Computed values

pseudobrookite MgTi₂O₅ | r2SCAN+D4 | length of lattice vector a: 3.722 angstrom | unit cell dimension b: 9.704 angstrom | unit-cell parameter c: 9.988 angstrom [experimental value: a = 3.739, b = 9.719, c = 10.016 Å (powder XRD, on the paper's own axes)]
OsAl₂ (I4/mmm, tetragonal) | LAK | atomic volume: 13.9 Å^3/atom
cubic perovskite TlMnCl₃ | LDA (remark: in its own antiferromagnetic order) | magnetic moment: 0.00 μB/atom
Ba₂SmInSe₅ (Cmc2₁, orthorhombic) | MS2 | atomic volume: 30.4 Å^3/atom [experimental value: volume 29.67 Å³/atom (153 K, diffraction)]
BaAl₄Se₇ (Pc, monoclinic) | LDA | atomic volume: 24.9 Å^3/atom [experimental value: volume 25.32 Å³/atom (93 K, diffraction)]
Na2Te (Fm-3m) | HSE06+D3 | calculated bandgap energy: 3.15 eV
NaBH4 (P42/nmc) | HSE06+D3 | formation energy from the elements: -0.38 eV atom⁻¹ [experimental value: NaBH4 (cubic, Fm-3m): formation enthalpy -192 kJ/mol]
KPb₂Cl₅ (P2₁/c, monoclinic) | HSEsol (remark: it relaxed far from the starting structure) | atomic volume: 26.9 Å^3/atom [experimental value: volume 27.44 Å³/atom (diffraction)]
SrSn₂Se₄ (Fdd2, orthorhombic) | LAK (remark: it relaxed far from the starting structure) | calculated minimum direct energy gap: 1.81 eV
trippkeite CuAs₂O₄ | r2SCAN (remark: without LO-TO splitting) | ω_max(Γ): 784 cm⁻¹ [experimental value: highest zone-centre phonon 806.4 cm⁻¹ (tetragonal trippkeite (schafarzikite type), 295 K, Raman spectroscopy)]
PbVO₃Cl (Pnma, orthorhombic) | vdW-DF2 | atomic volume: 17.5 Å^3/atom
ErBiW₂O₉ (Pnma, orthorhombic) | r2SCAN (remark: 4f levels left out) | calculated bandgap energy: 3.27 eV
scheelite-type PbWO4 (I41/a) | B3LYP | calculated bandgap energy: 5.05 eV [experimental value: optical gap 4.3 eV (exciton peak from polarized reflectivity)]
baddeleyite-type HfO₂ | r2SCAN0 | calculated minimum direct energy gap: 6.94 eV [experimental value: smallest direct gap 5.61 eV (monoclinic, powder, 300 K, diffuse reflectance)]
FeTe₂O₅Br (P2₁/c, monoclinic) | PBE0 | calculated bandgap energy: 3.58 eV
CsBi₃Se₅ (Pnma, orthorhombic) | BEEF-vdW | formation energy from the elements: -0.61 eV atom⁻¹
Ba₂GdInSe₅ (Cmc2₁, orthorhombic) | vdW-DF2 | formation energy from the elements: -1.72 eV atom⁻¹
Re₄Si₇ (Cm, monoclinic) | BEEF-vdW | calculated bandgap energy: 0.00 eV [experimental value: ReSi1.75 (alloy, triclinic, P1): band gap 0.15 eV (298 K, indirect, optical measurements)]
cyanospinel K₂Zn(CN)₄ | HSEsol | length of lattice vector a: 12.457 angstrom [experimental value: a = 12.5 Å (spinel)]
alpha-BeCl2 (Ibam) | BEEF-vdW | calculated bandgap energy: 6.47 eV
cuprostibite (Cu₂Sb) | PBEsol | length of lattice vector a: 3.957 angstrom | unit-cell parameter c: 6.060 angstrom [experimental value: a = 3.99, c = 6.09 Å (Cu2Sb type)]
C15 GdAl₂ | r2SCAN, Reuss's bound at 300 K | bulk modulus: 78 GPa [experimental value: bulk modulus 78 GPa]
ZnCo2O4 (Fd-3m) | revPBE+D3 (remark: the highest of several) | LO(Γ) frequency: 647 cm⁻¹
beta-Ti3Au (Pm-3n) | vdW-DF-cx | magnetic moment: 0.00 μB/atom
Fe2BP3O12 (P63/m) | r2SCAN+U | length of lattice vector a: 8.037 angstrom | unit-cell parameter c: 7.440 angstrom [experimental value: a = 8.035, c = 7.416 Å (293 K, diffraction)]
cubic Hf3N4 (I-43d) | rev-vdW-DF2 | calculated bandgap energy: 1.07 eV [experimental value: band gap 1.8 eV (at an unstated temperature, by x-ray absorption and emission)]
rock-salt AgCl (Fm-3m, cubic), structure relaxed at the r²SCAN level | HISS | calculated bandgap energy: 3.14 eV [experimental value: band gap 3.2 eV (298 K)]
Heusler Pd₂HfIn | r2SCAN | length of lattice vector a: 6.546 angstrom [experimental value: a = 6.53 Å (polycrystal, powder XRD)]
paraelectric SbSI | PBE+D3 | length of lattice vector a: 8.447 angstrom | unit cell dimension b: 4.061 angstrom | unit-cell parameter c: 10.106 angstrom [experimental value: a = 8.52, b = 4.1, c = 10.13 Å (diffraction, on the paper's own axes)]
CsGdHgSe3 (Cmcm) | optB86b-vdW | atomic volume: 31.2 Å^3/atom [experimental value: volume 31.44 Å³/atom (153 K, diffraction)]
monazite-type SrCrO₄ | HSEsol | calculated minimum direct energy gap: 4.46 eV
ErAG (Er₃Al₅O₁₂) | r2SCAN | atomic volume: 10.6 Å^3/atom [experimental value: volume 10.72 Å³/atom (102 K, diffraction)]